First-principles data

| Formula | Space group | System | Theory | Volume [Å³ per atom] | expt. |
|---|---|---|---|---|---|
| NiSi2Ti | No. 123 | - | BLYP | 13.6 | - |
| ordered ZnS0.5Se0.25Te0.25 | No. 156 | P3m1 site ordering, fraction of unlike pairs = 30% | Stillinger-Weber (force field) | 23.0 | - |
| Al4N3P | No. 156 | - | PBE+D3 | 12.6 | - |
| Sr2ZrSnO6 | Amm2 | - | PBEsol | 13.8 | - |
| Al2AsN | No. 156 | - | PBE | 16.3 | - |
| LaTe6Y | No. 38 | (001) plane strained biaxially by +0.5% | LDA | 30.2 | - |
| Ba3Al2Si2 | Immm | +1% biaxial strain in the (001) plane | r2SCAN | 32.0 | unstrained Ba3Al2Si2 (Immm): volume = 29.86 Å³/atom (diffraction) |
| GaSb2PAs2 | I-4m2 | - | r2SCAN | 27.5 | - |